First-principles data

Formula & Space group & Case & experimental value & Theory & Volume [Å^3/atom] \\
\hline
monoclinic Be1 Cu1 N1 & P2₁/c & - & - & PET-MAD-S 1.6 (machine-learned potential) & 9.9 \\
PtAu & Pm-3m & - & - & PBE & 16.8 \\
orthorhombic Hf2 K1 La1 O6 & Amm2 & - & - & SevenNet-0 (machine-learned potential) & 14.1 \\
trigonal Hf1 N6 Nb2 V3 & P3m1 & - & - & SevenNet-0 (machine-learned potential) & 9.9 \\
monoclinic Ge1 O6 Si2 & C2 & - & - & PBE & 13.7 \\
hexagonal As4 Co3 Rh3 V1 & P6̄m2 & - & - & PBE & 14.1 \\
rhombohedral Hf1 O6 Sn1 Zn2 & R3 & - & - & MACE-MPA-0 (machine-learned potential) & 11.9 \\
tetragonal As2 Pd1 & I4/mmm & under biaxial strain of -1.2% in the (001) plane & unstrained As2 Pd1 (Pa-3): volume = 17.87 Å³/atom (diffraction) & PBE+D3(BJ) & 16.8 \\